First-principles data

When ordered Na0.2Li0.8F in C2/m is calculated with PBE, the ΔHf is -2.87 eV/atom.

We ran r2SCAN+D4 on P2S18 in C2 and found that its mass density is 1.91 g/cm³ and its formation energy with respect to competing phases is 39 meV per atom.

We ran r2SCAN+U on cobalt(II,III) oxide in Cmmm and found that its average volume per atom is 9.8 A^3/atom. In the lab, Co3O4 (Fd-3m) shows a volume of 9.43 Å³/atom (296 K, diffraction).

When Sc2UO4Te in P-3m1 is calculated with the learned potential PET-OMATPES, at its own relaxed structure and not DFT's, the MLIP-relaxed volume is 15.69 A^3/atom, the MLIP formation energy (MLIP-relaxed structures) is -2.993 eV/atom and the formation energy with respect to competing phases, with relaxations and energies from the same ML interatomic potential is 299 meV per atom.

When monoclinic Y2O3 in C2/m is calculated with r2SCAN, the ion-clamped dielectric constant (r²SCAN) is 4.03. In experiments on Y2O3 (Ia-3), the electronic permittivity is 3.7 (from n squared).

We ran r2SCAN on AlCr2Si3 in C2 (nonmagnetic calculation) and found that its mass density is 4.94 g/cm³, its energy of cohesion is 4.27 eV/atom and its total density of states (TDOS) at EF is 0.94 per eV per atom.

When BaBiHgK in F-43m is calculated with r2SCAN, the net spin moment is 0.00 Bohr magnetons per atom.

When NaVF3 in R3c is calculated with r2SCAN, the maximum local moment m_max is 2.25 μ_B, the net magnetization is 0.00 T and the E(lowest non-FM order) − E(FM) is -6 meV per magnetic atom.

We ran PBE on CdGd2S4 in Fd-3m and found that its ΔHf is -1.67 eV/atom.

We ran HSE06 on potassium metaborate in I-42d and found that its net spin moment is 0.00 Bohr magnetons per atom.

We ran r2SCAN+U on Ca2CuMnO5 in Pmmm and found that its mass density is 4.51 g/cm³ and its formation energy with respect to competing phases is 86 meV per atom.

When diuranium pentoxide in Pbam is calculated with r2SCAN+rVV10, the B0 is 164 GPa.

We ran PBE on Au2Sc in I4/mmm and found that its average volume per atom is 18.7 A^3/atom.

We ran PBE on BaMnS3 in P63/mmc and found that its maximum local moment m_max is 2.60 μ_B, its net magnetization is 0.00 T and its E(lowest non-FM order) − E(FM) is -78 meV per magnetic atom.

We ran HSE06 on perovskite cesium calcium chloride and found that its computed band gap Eg is 6.76 eV.

When BiCaCs in P63/mmc is calculated with HSE06, the computed band gap Eg is 0.65 eV.

We ran r2SCAN+rVV10 on ScSn2NbO6 in R3 and found that its average volume per atom is 16.4 A^3/atom.

We ran PBE on Mn4B3C in Pm and found that its average volume per atom is 8.2 A^3/atom.

We ran r2SCAN+rVV10 on HRbTe2V2 in P4/mmm and found that its shear modulus G is 29 GPa and its Young's modulus of elasticity is 69 GPa.

We ran HSE06 on 3R-zirconium dichloride and found that its computed lowest direct bandgap is 2.04 eV.

When LiCuO2 in Fd-3m (bands: r2scan, kelvin: 600) is calculated with r2SCAN+DMFT on the frontier bands at 600 K, paramagnetic, the computed electronic gap of the paramagnetic phase from dynamical mean-field theory applied to the frontier bands is 2.7 eV and the screened local moment along a single axis in paramagnetic frontier-band DMFT is 2 μ_B.

We ran r2SCAN on magnesium silicon arsenide in C222 and found that its ΔHf is -0.39 eV/atom.

When strontium molybdate(IV) in C2/m is calculated with r2SCAN+U, the average volume per atom is 12.8 A^3/atom.

We ran HSE06 on Cs2F6TlY in Fm-3m and found that its average volume per atom is 23.1 A^3/atom.